Computed values

Within PBE, Al3AgCo (P3m1, #156) is found to have a volume of 15.6 Å3/atom. Within SevenNet-0 (machine-learned potential), dicobalt phosphide (Co2P) (Fm-3m, #225) is found to have a volume of 11.5 Å3/atom. In experiments on Co2P (Pnma), the volume is 10.92 Å³/atom (diffraction). zinc blende cadmium selenide (F-43m, #216) was studied in PBE, where its volume equals 29.7 Å3/atom. Measurements on CdSe (P63mc) find a volume of 28.05 Å³/atom (diffraction). TiHfC2 (I4_1/amd, #141) was studied in PET-OMAD-S (machine-learned potential), where its volume equals 11.1 Å3/atom. zinc blende gallium arsenide (F-43m, #216) was studied in PBEsol, where its volume equals 22.7 Å3/atom. Measurements on it find a volume of 22.59 Å³/atom (diffraction). Within PBEsol, KRbBr2 (P4/mmm, #123) is found to have a volume of 37.9 Å3/atom. Ag (Fm-3m) was studied in SCC-DFTB (tight binding), where its volume equals 19.3 Å3/atom. Experiment gives it a volume of 16.87 Å³/atom (diffraction). Within PBE+D3(BJ), AlBAs2 (P-4m2) (+2% biaxial strain in the (001) plane) is found to have a volume of 18.6 Å3/atom. D022 TaAl3 (I4/mmm) (at 9 GPa) was studied in PBEsol, where its volume equals 14.7 Å3/atom. When TaAl3 (I4/mmm) at ambient pressure is measured, the volume is 15.75 Å³/atom (293 K, diffraction). Within r2SCAN, antifluorite sodium selenide is found to have a volume of 26.0 Å3/atom. When Na2Se (Fm-3m) is measured, the volume is 26.31 Å³/atom (diffraction). Cu3Pt (Pmmm, #47) was studied in PBEsol, where its volume equals 12.4 Å3/atom. Within TPSS, AlGaP2 (R3m, #160) is found to have a volume of 20.7 Å3/atom. SrAlSiH (P3m1) (-0.75% biaxial strain in the (0001) plane) was studied in PBEsol+D3(BJ), where its volume equals 17.4 Å3/atom. Within PBEsol, hcp technetium is found to have a volume of 14.0 Å3/atom. In experiments on Tc (P63/mmc), the volume is 14.30 Å³/atom (diffraction). hexagonal titanium diboride (-3% biaxial strain parallel to (0001)) was studied in RPBE, where its volume equals 8.3 Å3/atom. Measurements on unstrained TiB2 (P6/mmm) find a volume of 8.59 Å³/atom (diffraction). alpha-quartz silica was studied in LDA, where its volume equals 12.3 Å3/atom. In experiments on it, the volume is 12.57 Å³/atom (diffraction). Within r2SCAN, Nb2WCN2 (P-6m2) is found to have a volume of 10.8 Å3/atom. VTaHfC2 (R3m, #160) was studied in PET-OMAD-S (machine-learned potential), where its volume equals 12.3 Å3/atom. D022 vanadium trialuminide (+4.5% axial strain in the [110] direction) was studied in PBE, where its volume equals 15.2 Å3/atom. TiAl3-type Ga3Nb (-1.5% biaxial strain parallel to (001)) was studied in PBE, where its volume equals 15.8 Å3/atom. When unstrained Ga3Nb (I4/mmm) is measured, the volume is 15.69 Å³/atom (diffraction). Within r2SCAN, tetragonal Ba122 (I4/mmm, #139) (remark: doubtful: a missing or small moment may come from starting with too little spin, or none) is found to have a volume of 19.5 Å3/atom. When BaFe2As2 (I4/mmm) is measured, the volume is 20.43 Å³/atom (293 K, diffraction). Mo3Ti (P2/m, #10) was studied in EAM (force field), where its volume equals 16.1 Å3/atom. zinc blende indium phosphide (-0.75% biaxial strain parallel to (111)) was studied in PET-OMAD-S (machine-learned potential), where its volume equals 25.1 Å3/atom. Experimentally, unstrained InP (F-43m) has a volume of 25.41 Å³/atom (diffraction). Within r2SCAN, KO3Br (R3m, #160) (+1.2% biaxial strain parallel to (0001)) is found to have a volume of 16.9 Å3/atom. Experiment gives unstrained KO3Br (R3m) a volume of 16.95 Å³/atom (diffraction).